W<sub>3</sub>Nb (space group Immm) / HSE06 / enthalpy of formation: -0.1 eV per atom
Ga<sub>2</sub>B<sub>3</sub>P<sub>5</sub> (space group Cm) / LDA / median optical transition energy E<sub>med</sub>: 4.939 eV
ordered GaP<sub>0.6</sub>As<sub>0.4</sub> (space group Imm2), (100) face, 3.9 Å thick layer / HISS / theoretical E<sub>g</sub>: 2.7 eV; vs experiment: bulk GaP0.6As0.4 (alloy, F-43m): band gap 2.1 eV (300 K)
WV<sub>6</sub>Si (space group Pm-3) / PBEsol / density of states within about 0.4 eV of the Fermi energy: 0.939 states/eV per atom